Computed values

When thallium indium sulfide (TlIn5S8) (C2/m) is calculated with r²SCAN, the atomic volume is 23.9 A^3/atom. We ran r²SCAN on CaIr4ZnB4 (F222) and found that its mass per unit volume is 10.79 g/cm^3, its E_hull (compound itself excluded from the hull) is 104 meV atom⁻¹, its cohesive energy (E_coh) is 6.14 eV per atom and its density of states at the Fermi energy is 0.13 per eV per atom. We ran r²SCAN on CaPd2Cd (Cmmm) (no spin) and found that its atomic volume is 18.5 A^3/atom. We ran r²SCAN+rVV10 on La6Hg3Sb8 (C2) and found that its atomic volume is 30.0 A^3/atom. When Fe3CoP4 (Pmc21) is calculated with r²SCAN, the E_form is -0.45 eV per atom. We ran r²SCAN on Co5Ga3 intermetallic (P4/mmm) (remark: the magnetic order is undecided) and found that its magnetic moment per atom is 0.74 μB per atom. When lithium titanium vanadium oxide (LiTiVO4) (P4_1) is calculated with r²SCAN+U, the E_form is -2.85 eV per atom. We ran r²SCAN on lutetium uranium oxide (Lu2U3O10) (P-1) and found that its E_form is -3.74 eV per atom. We ran r²SCAN on Heusler LaAu2In (Fm-3m) and found that its mass per unit volume is 11.52 g/cm^3, its cohesive energy (E_coh) is 4.06 eV per atom and its density of states at the Fermi energy is 0.44 per eV per atom. We ran r²SCAN+U+rVV10 on CsMg2Cl5 (P-62m) and found that its mass per unit volume is 2.71 g/cm^3. When Ba4Pt2Sn intermetallic (I-42d) is calculated with r²SCAN, the magnetic moment per atom is 0.00 μB per atom. When Au1 F7 Se1 (P1) is calculated with r²SCAN+D4, the magnetic moment per atom is 0.00 μB per atom. When F2 O4 Pb2 Se1 (C2/c) is calculated with r²SCAN+rVV10, the magnetic moment per atom is 0.00 μB per atom. We ran r²SCAN on Eu2ZnH4Cl2 (P3) and found that its maximum local moment m_max is 6.79 Bohr magnetons, its saturation magnetisation μ_0M_s is 1.04 T and its energy by which FM order is favored over the best competing order is 1 meV per magnetic atom. When strontium metavanadate (C2/m) is calculated with r²SCAN, the shear elastic modulus is 26 GPa and the Young's modulus E is 65 GPa. When RbHfTe3 (P63/mmc) is calculated with r²SCAN, the E_form is -0.97 eV per atom. When LiCaPt2Cd intermetallic (Pmmn) is calculated with r²SCAN, the E_form is -0.72 eV per atom. When magnesium manganese germanide (MgMnGe) (P4/nmm) (transition: Néel) is calculated with GGA-PBE, the energy of the disordered local moment (DLM) state above the ordered state is 65 meV per spin, the local magnetic moment ratio m_disordered/m_ordered is 95 % and the pressure change ΔP induced by magnetic disorder is -0.9 GPa. We ran r²SCAN on BaRh6B4 (P6/mmm) and found that its magnetic moment per atom is 0.00 μB per atom. We ran HSE06 on Be1 C2 Ca1 O6 (C222_1) and found that its calculated smallest direct gap is 7.31 eV and its mass per unit volume is 2.05 g/cm^3. We ran GGA-PBEsol on Eu2O2Se (P-3m1) and found that its Hubbard-I promotion energy of an f electron into empty conduction states is 7.9 eV. When Cu1 K2 O6 Xe1 (C2/m) is calculated with r²SCAN, the maximum local moment m_max is 0.62 Bohr magnetons, the saturation magnetisation μ_0M_s is 0.00 T and the energy by which FM order is favored over the best competing order is -27 meV per magnetic atom. We ran r²SCAN+rVV10 on rubidium lanthanum sulfide (Rb2LaS2) (R-3m) and found that its mass per unit volume is 3.21 g/cm^3, its E_hull (compound itself excluded from the hull) is 33 meV atom⁻¹, its cohesive energy (E_coh) is 4.13 eV per atom and its density of states at the Fermi energy is 0.45 per eV per atom. When Na2TiGeO5 (P4/nmm) is calculated with HSE06, the calculated smallest direct gap is 5.51 eV. When calcium bismuth sulfide (CaBi2S4) (I-42d) is calculated with r²SCAN+rVV10, the mass per unit volume is 5.77 g/cm^3 and the cohesive energy (E_coh) is 3.77 eV per atom. When Sr7Ti2O11 (C2/m) is calculated with r²SCAN, the atomic volume is 14.9 A^3/atom. We ran evGW0 on Br4 Cl2 Rb2 Zr1 (I4/mmm) and found that its calculated bandgap is 5.59 eV. When Au1 I2 K5 O2 (Pbam) is calculated with r²SCAN+rVV10, the atomic volume is 27.1 A^3/atom. In the lab, it shows a volume of 27.84 Å³/atom (diffraction). When LiSrC2N (P1) is calculated with r²SCAN, the magnetic moment per atom is 0.00 μB per atom. We ran r²SCAN on potassium strontium iron oxide (K3SrFeO3) (Cmcm) and found that its calculated bandgap is 1.25 eV. We ran r²SCAN on K3W2Cl9 (R3m) and found that its E_form is -1.55 eV per atom. Experimentally, K3W2Cl9 (P63/m) has a formation enthalpy of -2355 kJ/mol (298 K, combustion and solution calorimetry). When palladium phosphide sulfide (Pbcn) is calculated with DD-r²SCANH with spin-orbit coupling, the calculated bandgap is 1.53 eV. In experiments on it, the optical gap is 1.38 eV (single crystal, 298 K, optical transmission).